Calculated properties

Task: estimate the DFT (PBEsol) result for Be<sub>2</sub>PdS<sub>3</sub> in #131 (compare: mixture).
Answer: DFT energy gap at the PBEsol level 1.09 eV

Task: estimate the DFT (PBE) result for EuRh<sub>2</sub>Sn in #63.
Answer: mass per unit volume 9.75 g cm⁻³, energy above the lowest-energy combination of other phases 79 meV atom⁻¹, cohesive energy 4.63 eV atom⁻¹ and DOS at E<sub>F</sub> 1.31 per eV per atom

Q: What does r2SCAN+U give for KNi<sub>4</sub>F<sub>12</sub> in #148?
A: The E<sub>AFM</sub> − E<sub>FM</sub> at the same geometry is 39.7 meV per magnetic atom, the change in E<sub>AFM</sub> − E<sub>FM</sub> per 1% volume expansion is 0.63 meV per magnetic atom, the relative volume difference between parallel and antiparallel spin alignments (parallel minus antiparallel) is 0.41 % and the ratio of magnetic moment magnitudes, parallel to antiparallel spin order is 1.03.

Task: estimate the r2SCAN meta-GGA result for Ti<sub>4</sub>WSi<sub>3</sub> in #162.
Answer: cell volume per atom 15.2 Å^3/atom

Q: What does DFT (r2SCAN) give for MnSi<sub>2</sub>O<sub>5</sub> in #15 (start: r²SCAN)?
A: The band gap of the r2SCAN starting point for G0W0 is 3.62 eV.

Q: What does DFT (PBE) give for triclinic ruthenium tetraphosphide?
A: The modulus of rigidity is 105 GPa and the tensile modulus is 254 GPa.

Q: What does r2SCAN meta-GGA give for NaLiPbO3 in C2/c?
A: The mass per unit volume is 6.64 g cm⁻³, the energy above the lowest-energy combination of other phases is 24 meV atom⁻¹ and the cohesive energy is 3.85 eV atom⁻¹.

Task: estimate the DFT (PBEsol) result for HfIrGe in #189.
Answer: magnetic moment per atom 0.00 μ_B/atom

Task: estimate the r2SCAN+rVV10 result for Te2Se in P1.
Answer: ΔE<sub>f</sub> 0.00 eV atom⁻¹

Q: What does HSE06+D3 give for plumbic oxide in #164?
A: The cell volume per atom is 14.1 Å^3/atom.
Experiment gives PbO2 (P42/mnm) a volume of 13.88 Å³/atom (diffraction).

Task: estimate the G0W0 with the Bethe-Salpeter equation (from r2SCAN) result for Na<sub>3</sub>PSe<sub>2</sub>S<sub>2</sub> in #18.
Answer: calculated optical gap E<sub>opt</sub> from G_0W_0 plus the Bethe-Salpeter equation 3.19 eV, energy of the lowest-lying direct excitonic state at the G₀W₀+BSE level 3.19 eV and calculated E<sub>b</sub> of the optical-gap exciton 0.39 eV

Q: What does DFT (PBE) give for potassium trichlorocadmate in #62?
A: The mass per unit volume is 3.13 g cm⁻³, the energy above the lowest-energy combination of other phases is -9 meV atom⁻¹ and the cohesive energy is 2.68 eV atom⁻¹.
Measurements on it find a density of 3.33 g/cm³ (E24).

Q: What does r2SCAN meta-GGA give for Sc<sub>2</sub>CdGa in #225 (remark: the magnetic order is undecided)?
A: The maximum local magnetic moment is 0.10 μB, the μ_0M_s is 0.04 T, the absolute value of the spin polarization at E<sub>F</sub> is 6 % and the lowest energy among non-FM spin configurations, referenced to FM is 0.6 meV per magnetic atom.

Task: estimate the r2SCAN+U result for LiNiRuO<sub>4</sub> in #74.
Answer: mass per unit volume 5.15 g cm⁻³, energy above the lowest-energy combination of other phases 7 meV atom⁻¹ and DOS at E<sub>F</sub> 0.08 per eV per atom

Q: What does optB86b-vdW give for zirconium(II) bromide in #160?
A: The magnetic moment per atom is 0.00 μ_B/atom.

Task: estimate the r2SCAN+rVV10 result for elpasolite Cs2NaScBr6 in Fm-3m.
Answer: calculated lowest direct bandgap 3.56 eV

Task: estimate the r2SCAN meta-GGA result for FeRhAl<sub>2</sub> in #139.
Answer: maximum local magnetic moment 2.16 μB, μ_0M_s 0.00 T, absolute value of the spin polarization at E<sub>F</sub> 0.0 % and lowest energy among non-FM spin configurations, referenced to FM -175.7 meV per magnetic atom

Q: What does r2SCAN+U give for ScCrV2O6 in P1?
A: The magnetic moment per atom is 0.00 μ_B/atom.

Q: What does r2SCAN meta-GGA give for HfTiN<sub>2</sub> in #129?
A: The ΔE<sub>f</sub> is -1.89 eV atom⁻¹.

Task: estimate the r2SCAN meta-GGA result for Ba<sub>3</sub>ScSe<sub>4</sub>F in #140.
Answer: ΔE<sub>f</sub> -2.44 eV atom⁻¹

Q: What does r2SCAN+rVV10 give for titanium monoarsenide in #194?
A: The calculated energy gap is 0.00 eV.

Q: What does r2SCAN meta-GGA give for Sc<sub>5</sub>Hf<sub>5</sub>Ni<sub>9</sub> in #82?
A: The ΔE<sub>f</sub> is -0.38 eV atom⁻¹.

Q: What does HSE06 hybrid DFT give for CsTaSe<sub>3</sub> in #36?
A: The calculated lowest direct bandgap is 0.45 eV.

Q: What does DFT (PBEsol) give for SrVTcB<sub>6</sub> in #44?
A: The constant-volume pressure rise per kelvin at room temperature from DFT-PBEsol is 3.91 MPa/K.